Within PET-OMat-S (machine-learned potential), Mg2Pb3SSe4 (R3m) is found to have a volume of 33.4 Å³ per atom.
MgLi2SiS2Se2 (Pm) (Pm order with 50% unlike pairs) was studied in PET-MAD-S 1.6 (machine-learned potential), where its volume equals 21.6 Å³ per atom.
the Mn-Co compound MnCo7 (Fm-3m) (biaxial ε∥ = +0.5%, (110) plane) was studied in DFT (PBEsol), where its volume equals 10.6 Å³ per atom.
the lithium osmium bismuth oxide LiOsBi2O6 (R3) was studied in DFT (PBEsol), where its volume equals 12.6 Å³ per atom.
2H-WTe2 (P63/mmc) (-0.75% uniaxial strain along [11-20]) was studied in r2SCAN+rVV10, where its volume equals 25.7 Å³ per atom.
the strontium tungsten oxide Sr3WO6 (C2/m) (biaxial ε∥ = +1%, (010) plane) was studied in DFT (r2SCAN), where its volume equals 15.1 Å³ per atom.
Within PET-OMAD-S (machine-learned potential), the Ta-V-Mo-Ga compound TaVMoGa4 (I-4m2) is found to have a volume of 14.9 Å³ per atom.
Within DFT (PBEsol), AuGe4GaSb4 (P2) (at 3 GPa) is found to have a volume of 21.6 Å³ per atom.
Within DFT (PBEsol), Sn2Pb3Si3 (Amm2) is found to have a volume of 30.9 Å³ per atom.
When unstrained AlAs (F-43m) is measured, the volume is 22.67 Å³/atom (diffraction). Within DFT (PBEsol), B8 AlAs (under uniaxial strain of +1% in the [0001] direction) is found to have a volume of 18.1 Å³ per atom.
Within DFT (PBEsol), the Cu-Li-Al compound Cu4LiAl (C2/m) is found to have a volume of 11.9 Å³ per atom.
Within DFT (PBEsol), the Co-Pd-Pt compound Co4PdPt (Cm) (in the ferromagnetic phase) is found to have a volume of 12.1 Å³ per atom.
Within AM05, Cr2AgS4 (Fd-3m) (spins parallel) is found to have a volume of 17.8 Å³ per atom.
Mo2RhNi (Pmmn) was studied in MACE-MPA-0 (machine-learned potential), where its volume equals 14.1 Å³ per atom.
Hg4STe3 (P3m1) was studied in GAM, where its volume equals 36.7 Å³ per atom.
Within DFT (PBEsol), the strontium palladium oxide SrPd4O8 (R-3m) is found to have a volume of 14.8 Å³ per atom.
CsVAs2O7 (C2) (+4.5% biaxial strain in the (010) plane) was studied in PET-OMat-S (machine-learned potential), where its volume equals 21.1 Å³ per atom.
Hg3ZnS2Se2 (Cmm2) was studied in MS2, where its volume equals 25.8 Å³ per atom.
WSSe (P3m1) (P3m1-type order, 20% pairs of dissimilar atoms) was studied in GFN1-xTB (tight binding) (remark: doubtful: it relaxed to a cell whose proportions differ from the given one's by over 8%), where its volume equals 17.8 Å³ per atom.
Within hybrid DFT (HSE06), the V-Pd compound V4Pd (Fmmm) (under 12 GPa) is found to have a volume of 12.7 Å³ per atom.
Within DFT (r2SCAN), the hafnium gallium oxide Hf4GaO8 (F-43m) (biaxial ε∥ = -0.5%, (001) plane) is found to have a volume of 14.9 Å³ per atom.
Cu2HgSnS2Se2 (C2) was studied in DFT (PBEsol), where its volume equals 22.5 Å³ per atom.
In experiments on C4Cl4S3 (P-1), the volume is 21.18 Å³/atom (180 K, diffraction). C4Cl4S3 (P-1) was studied in HSE06+D3(BJ), where its volume equals 20.8 Å³ per atom.
As measured, BaYCo2O5 (P4/mmm) has a volume of 12.61 Å³/atom (diffraction). Within DFT (PBEsol), the barium yttrium cobalt oxide BaYCo2O5 (P4/mmm) (spin-unpolarized) is found to have a volume of 11.6 Å³ per atom.